Calculations on MgHfInC (P-6m2) with DFT (PBEsol) yield an atomic volume of 17.6 Å³ per atom. Calculations on rock-salt TiN (Fm-3m) (+1.5% shear strain between [001] and [110]) with GFN1-xTB (tight binding) (remark: without LO-TO splitting) yield a maximum zone-center phonon frequency (no LO-TO splitting) of 286 cm^-1. Calculations on Cu2GaAlO4 (P2/m) (on the lattice of Cu2InAlO4) with DFT (PBEsol) yield a lowest zone-centre optic mode frequency (negative when imaginary) of 59.55 cm^-1. Calculations on Li2BiNbO6 (Fm-3m) with DFT (PBEsol) (remark: doubtful) yield a hole conductivity effective mass (directional harmonic mean) of 1.541 m_e. With DFT (LDA), we obtain for L1₁-ordered CuPt (on the lattice of RhPt) a density of electronic states g(E) within roughly 0.2 eV on either side of the Fermi level of 0.442 states/eV per atom and a Fermi velocity averaged over the Fermi surface of 7.326 10⁵ m/s. Calculations on IrRhAl2 (P4/mmm) with PET-OMat-S (machine-learned potential) yield a second-order elastic constant C44 of 116.3 GPa, a ν (Hill average) of 0.293, a polycrystalline longitudinal sound velocity of 5.658 km/s, a polycrystalline transverse sound velocity of 3.063 km/s and a Debye temperature from elastic constants of 426.4 K. Calculations on TaWTe4 (P-6m2) with rev-vdW-DF2 yield an a of 3.605 Å, a lattice constant c of 13.96 Å, a ρ of 9.249 g/cc, an average distance from each atom to its closest neighbor of 2.770 Å, a shortest Ta–neighbor distance in the first coordination shell of 2.792 Å and a first-shell Ta bond distance (max.) of 2.792 Å. With DFT (PBE), we obtain for bixbyite Ga2O3 (at 5 GPa) an a of 9.333 Å, a ρ of 6.126 g/cc, an average distance from each atom to its closest neighbor of 1.952 Å, a shortest O–neighbor distance in the first coordination shell of 1.946 Å, a first-shell O bond distance (max.) of 2.055 Å and a volume change of -2.591 %. Measurements on Ga2O3 (Ia-3) find a = 9.255 Å (film, X-ray diffraction). Measurements on Ga2O3 (corundum, R-3c) at ambient pressure find a density of 6.44 g/cm³ (calculated from unit cell). With DFT (PBEsol), we obtain for CsVMo2O8 (P-3m1) (at 8 GPa) a volume change of -15.73 %. With GW (G0W0 from LDA), we obtain for rhombohedral BaTiO3 (R3m) a calculated direct gap Eg,dir of 4.788 eV. When BaTiO3 (tetragonal, P4mm) is measured, the smallest direct gap is 3.13 eV (single crystal, 298 K, from k^2 extrapolation, optical absorption edge). With DFT (LDA), we obtain for Zr2WHfSi4 (Pm) a ρ of 8.555 g/cc, an average distance from each atom to its closest neighbor of 2.528 Å, an a of 5.124 Å, a b-axis lattice constant of 3.743 Å, a lattice constant c of 6.652 Å and a conventional-cell β of 91.38 °. With DFT (LDA), we obtain for ZnTe (F-43m) a ν (Hill average) of 0.294, a polycrystalline longitudinal sound velocity of 3.915 km/s, a polycrystalline transverse sound velocity of 2.116 km/s and a Debye temperature from elastic constants of 235.2 K. In the lab, ZnTe (F-43m) shows a Poisson's ratio of 0.3 (isotropic average of measured elastic constants), a longitudinal speed of sound of 3.8 km/s (298 K) and a Debye temperature of 222 K. With DFT (PBE), we obtain for GeS (R3m) a calculated direct gap Eg,dir of 0.485 eV. When GeS (Pnma) is measured, the smallest direct gap is 1.59 eV (single crystal, 295 K, photoreflectance). Calculations on TiBiFe2O6 (R3) with SevenNet-0 (machine-learned potential) (remark: not the ground state) yield a B0 of 112 GPa. Calculations on Fe2Pt3Pd3 (P4mm) (+1.6% biaxial strain in the (001) plane) with DFT (PBEsol) yield an a of 3.901 Å, a lattice constant c of 7.525 Å, a ρ of 14.73 g/cc, an average distance from each atom to its closest neighbor of 2.703 Å, a shortest Pd–neighbor distance in the first coordination shell of 2.699 Å and a first-shell Pd bond distance (max.) of 2.759 Å. Calculations on Ba2AlTaSe6 (P4/mmm) with DFT (PBE) yield an atomic volume of 26.9 Å³ per atom.